First-principles data

Mn2SiO4 [Imma]; r2SCAN+U; maximum magnetic moment on an individual atom 4.24 Bohr magnetons; μ_0M_s 0.00 T; ferromagnetic stabilization energy relative to the lowest competing magnetic order -62 meV per magnetic atom [measured: Mn2SiO4 (tephroite, Pnma): ordered moment 2.56 μB (single crystal, for Mn, 20 K, M1 site, antiferromagnetic component, in applied magnetic field, polarized neutron diffraction)]
intermetallic HfCo6Be6 [C2/m]; r²SCAN; maximum magnetic moment on an individual atom 1.68 Bohr magnetons; μ_0M_s 0.74 T; modulus of the electron spin polarization P(EF) 26 %; ferromagnetic stabilization energy relative to the lowest competing magnetic order 41 meV per magnetic atom
intermetallic MnFeSn4 [P4/m]; r²SCAN; maximum magnetic moment on an individual atom 3.58 Bohr magnetons; μ_0M_s 0.00 T; modulus of the electron spin polarization P(EF) 0.0 %; ferromagnetic stabilization energy relative to the lowest competing magnetic order -53 meV per magnetic atom
rubidium iron titanium oxide (RbFeTi2O6) [Immm]; r²SCAN; maximum magnetic moment on an individual atom 3.77 Bohr magnetons; μ_0M_s 0.00 T; ferromagnetic stabilization energy relative to the lowest competing magnetic order -108.7 meV per magnetic atom
chromium uranium nitride (CrU2N2) [I4/mmm]; r²SCAN; maximum magnetic moment on an individual atom 2.40 Bohr magnetons; μ_0M_s 0.23 T; modulus of the electron spin polarization P(EF) 62 %; ferromagnetic stabilization energy relative to the lowest competing magnetic order -156.2 meV per magnetic atom
gamma-FeO2H [Cmcm]; r2SCAN+U; maximum magnetic moment on an individual atom 3.95 Bohr magnetons; μ_0M_s 0.00 T; ferromagnetic stabilization energy relative to the lowest competing magnetic order -106 meV per magnetic atom [measured: FeO2H (Pnma): ordered moment 3.8 μB (powder, for Fe, quoted from Bocquet and Kennedy); FeO2H (α, goethite, Pnma): saturation magnetisation 0.0025 T (298 K, approximate, weak ferromagnetism of antiferromagnet)]
intermetallic Co6PdPt [P63/mmc]; r²SCAN; maximum magnetic moment on an individual atom 2.08 Bohr magnetons; μ_0M_s 1.47 T; modulus of the electron spin polarization P(EF) 56 %; ferromagnetic stabilization energy relative to the lowest competing magnetic order 154 meV per magnetic atom
cesium copper chloride (Cs8Cu7Cl16) [Immm]; r²SCAN; maximum magnetic moment on an individual atom 0.49 Bohr magnetons; μ_0M_s 0.00 T; ferromagnetic stabilization energy relative to the lowest competing magnetic order -3 meV per magnetic atom
barium iron oxide (Ba3Fe2O6) [Imm2]; r²SCAN; maximum magnetic moment on an individual atom 3.67 Bohr magnetons; μ_0M_s 0.00 T; ferromagnetic stabilization energy relative to the lowest competing magnetic order -49 meV per magnetic atom
infinite-layer SrFeO2; HSE06; maximum magnetic moment on an individual atom 3.41 Bohr magnetons; μ_0M_s 0.00 T; ferromagnetic stabilization energy relative to the lowest competing magnetic order -132 meV per magnetic atom [measured: ordered moment 3.6 μB (for Fe, at 10 K, by neutron diffraction, on a powder)]
CrTa2O6 [Immm]; PBE; maximum magnetic moment on an individual atom 3.00 Bohr magnetons; μ_0M_s 0.00 T; ferromagnetic stabilization energy relative to the lowest competing magnetic order -12 meV per magnetic atom
silver iron iodide (Ag2FeI4) [I-42m]; r2SCAN+U+rVV10; maximum magnetic moment on an individual atom 3.60 Bohr magnetons; μ_0M_s 0.00 T; ferromagnetic stabilization energy relative to the lowest competing magnetic order -1 meV per magnetic atom
cubic double perovskite Sr2MnTeO6; r²SCAN; maximum magnetic moment on an individual atom 4.02 Bohr magnetons; μ_0M_s 0.00 T; ferromagnetic stabilization energy relative to the lowest competing magnetic order -75 meV per magnetic atom
intermetallic CoNiPd2 [I4/mmm]; r²SCAN; maximum magnetic moment on an individual atom 2.22 Bohr magnetons; μ_0M_s 0.79 T; modulus of the electron spin polarization P(EF) 77 %
thallium iron chloride (Tl3Fe2Cl9) [P63mc]; r2SCAN+U+rVV10; maximum magnetic moment on an individual atom 3.96 Bohr magnetons; μ_0M_s 0.00 T; ferromagnetic stabilization energy relative to the lowest competing magnetic order -78 meV per magnetic atom
cesium cobalt oxide (Cs2Co2O5) [C2/m]; r2SCAN+U; maximum magnetic moment on an individual atom 2.83 Bohr magnetons; μ_0M_s 0.00 T; ferromagnetic stabilization energy relative to the lowest competing magnetic order -158.4 meV per magnetic atom